With B3LYP, we obtain for pyrite FeS2 (Pa-3, no. 205) (remark: of the electrons alone, at long wavelengths) an index of refraction of 3.07 and a refractive index anisotropy (Δn) of 0.000. Measurements on FeS2 (Pa-3) find a refractive index of 3.07.

Calculations on Pb3BiV3O12 (Cc) with DFT (PBE) yield a calculated direct gap Eg^dir of 2.72 eV.

Calculations on HoPt3 (Pm-3m, no. 221) with BLYP yield a volume per atom of 18 Å^3/atom. Measurements on it find a volume of 16.78 Å³/atom (diffraction).

Calculations on YNi2B2C (I4/mmm, no. 139) with r²SCAN+rVV10 yield a G_iso of 82.9 GPa, a Young's modulus of a randomly oriented polycrystal of 218 GPa, a Poisson's ratio of a randomly oriented polycrystal of 0.317, an elastic constant C11 of 306 GPa, an elastic constant C12 of 150 GPa and an elastic constant C13 of 147 GPa. Experimentally, it has a C11 of 279.4 GPa (77 K, ultrasonic phase method), a C12 of 157 GPa (300 K, ultrasound) and a C13 of 125 GPa (300 K, ultrasound).

With vdW-DF2, we obtain for CeRhIn5 (P4/mmm) a formation energy per atom of -0.4 eV/atom.

Calculations on berthierite (FeSb2S4) (Pnma) with r²SCAN+rVV10 yield a longitudinal elastic wave velocity of 3.98 km/s, a transverse sound velocity of 2.31 km/s and a Debye temperature of 270 K. Experimentally, it has a Debye temperature of 247 K (orthorhombic berthierite, ceramic, calorimetric, heat capacity below 6 K).

Calculations on chalcopyrite AgGaS2 (I-42d, no. 122) with AM05 yield a calculated direct gap Eg^dir of 1.01 eV. Experiment gives AgGaS2 (I-42d) a band gap of 2.75 eV (chalcopyrite).

With revPBE+D3, we obtain for rock-salt HfN (Fm-3m, no. 225) a longitudinal elastic wave velocity of 5.97 km/s, a transverse sound velocity of 3.43 km/s and a Debye temperature of 495 K. In the lab, it shows a Debye temperature of 421 K (B1, calorimetric, computed per mole of metal atoms, not per mole of all atoms, low-temperature specific heat).

Calculations on alpha-Li2IrO3 with rev-vdW-DF2 yield a volume per atom of 9 Å^3/atom.

With RPBE, we obtain for LuMnO3 (P63cm) a G_iso of 70.2 GPa, a Young's modulus of a randomly oriented polycrystal of 181 GPa, a Poisson's ratio of a randomly oriented polycrystal of 0.292, an elastic constant C11 of 202 GPa, an elastic constant C12 of 96.1 GPa and an elastic constant C13 of 110 GPa.

Calculations on NaCl-type CaTe with PBE0 yield a calculated E_gap of 3.0 eV. Experiment gives CaTe (Fm-3m) an optical gap of 4.1 eV.

With vdW-DF-cx, we obtain for RbSc(SeO3)2 (P63mc, no. 186) a volume per atom of 16 Å^3/atom. When it is measured, the volume is 16.57 Å³/atom (298 K, diffraction).